DFT results

formula	space group	system	experiment	method	remark	result
CH7N7O4	Pc	-3% biaxial strain in the (001) plane, other dimensions held	-	HISS	-	CBM effective mass 4.73 m_0
Cs2SiF6	Fm-3m	-	-	r²SCAN	-	CBM effective mass 0.52 m_0
ordered ZnTe0.25S0.25Se0.5	Pm	ordering with Pm symmetry, 62% of pairs unlike	-	HSE	-	theoretical bandgap 1.8 eV
SnGeS3	P2_1/c	-	band gap 2.23 eV	r²SCAN0	-	theoretical minimum vertical band gap 3.284 eV
V4C3O	R-3m	-	-	RPA@r²SCAN	-	E_f -0.9 eV per atom
Ca2OF2	P-3m1	-	-	GGA-PBEsol	-	minimum optical phonon frequency ω_min at the Γ point (imaginary modes negative) 155.1 cm^-1; orientationally averaged electronic relative permittivity εr,∞ 2.901; direction-averaged n(0) 1.703; optical birefringence (extraordinary minus ordinary) -0.069
TaW6Ru	P4/mmm	-	-	HSE	-	electronic density of states near the Fermi level (within about 0.2 eV) 0.524 states/eV per atom; Hill-averaged shear modulus GH 139.7 GPa; aggregate Young's modulus Y (VRH) 365.0 GPa; c11 499.8 GPa; c12 222.7 GPa; c13 220.2 GPa
ordered Cd0.2Hg0.4Zn0.4Se	R3m	ordering with R3m symmetry, 12% of pairs unlike	-	r²SCAN	-	V/N 27 Å^3/atom
Mg2V2O7	P-1	-3% biaxial strain in the (001) plane	-	GGA-PBEsol	doubtful	harmonic average of the effective mass of holes over crystal directions 2.759 m_0
NdAlSi2	P-3m1	(0001) biaxial strain, ε∥ = +2.4%, ε⊥ = 0	-	BLYP+U+SOC	-	electronic density of states near the Fermi level (within about 0.2 eV) 0.339 states/eV per atom; largest local spin magnetic moment μ_spin 2.844 Bohr magnetons; largest orbital moment magnitude on any atom 1.210 Bohr magnetons
ordered ScZn2.5Cd0.5	Amm2	-	-	r²SCAN	-	E_f -0.3 eV per atom
ZnSiSbAs	I2_12_12_1	-	-	PET-MAD-S 1.6 (machine-learned potential)	-	Hill-averaged shear modulus GH 36.69 GPa; aggregate Young's modulus Y (VRH) 91.35 GPa; Poisson's ratio (Voigt–Reuss–Hill average) 0.245; aggregate compressional wave velocity VP 4.694 km/s; polycrystalline transverse sound velocity 2.728 km/s; θD from the mean sound velocity 310.6 K
W4CoAl3	Cm	-	-	PET-OMat-S (machine-learned potential)	-	V/N 15 Å^3/atom
SbRuO3	Pm-3m	-	-	MACE-MPA-0 (machine-learned potential)	-	aggregate compressional wave velocity VP 5.624 km/s; polycrystalline transverse sound velocity 1.720 km/s; θD from the mean sound velocity 251.6 K
PbZn6Te7	R3m	-	-	WC	doubtful: it includes the strain energy of another functional's geometry	E_f -0.2 eV per atom
MgHg7Te8	I-42m	-	-	vdW-DF	doubtful: it includes the strain energy of another functional's geometry	E_f -0.2 eV per atom
Hf2InTe4	P2/m	-	-	r²SCAN	-	E_f -0.8 eV per atom
gamma-MnS	P63mc	at 0.5 GPa	MnS (wurtzite, P63mc) at ambient pressure: ordered moment 5 μB (for Mn)	GGA-PBEsol	not the ground state	electronic density of states near the Fermi level (within about 0.2 eV) 0.508 states/eV per atom; average vF 1.895 10⁵ m/s; degree of spin polarisation around EF -47.07 %; largest local spin magnetic moment μ_spin 4.260 Bohr magnetons; MAE (positive for easy axis) -0.009 meV per atom; magnetocrystalline anisotropy energy density (positive for an easy axis) -0.072 MJ/m³
Ni3Ag6In2	C2/m	-	-	GGA-PBEsol	without LO-TO splitting	highest optical phonon frequency at Γ 194 cm^-1
Mg6CuGa	Amm2	+2.25% shear strain between [100] and [010]	-	GGA-PBEsol	-	energy relative to the unstrained structure 0.513 meV per atom; shearing stress 0.508 GPa
CdSiF6	R-3	-	-	MS2	doubtful	harmonic average of the effective mass of holes over crystal directions 2.756 m_0
RhCo4	I4/m	-	-	r²SCAN	-	magnetic moment 1.7 μB per atom
AuPdSn4	I-4m2	-	-	r²SCAN	-	theoretical bandgap 0.0 eV
CaFeSb2O6	R3	-	-	HSE	doubtful: the cell isn't fully relaxed	theoretical bandgap 2.5 eV